formula  space group  case  measured  functional  largest spin moment on one atom [μB]
beta-manganese(IV) oxide  P4_2/mnm  biaxially strained by -0.5% in the (001) plane  unstrained MnO2 (rutile, P42/mnm): ordered moment 2.34 μB (for Mn, neutron scattering)  LDA+U  2.481
Lu6Mn15Fe8  Fm-3m  -  -  GGA-PBE  2.240
Li5V2O6  Cc  -  -  r²SCAN  1.700
LiNi  Pm-3m  at the lattice parameters of LiAu  -  WC  0.310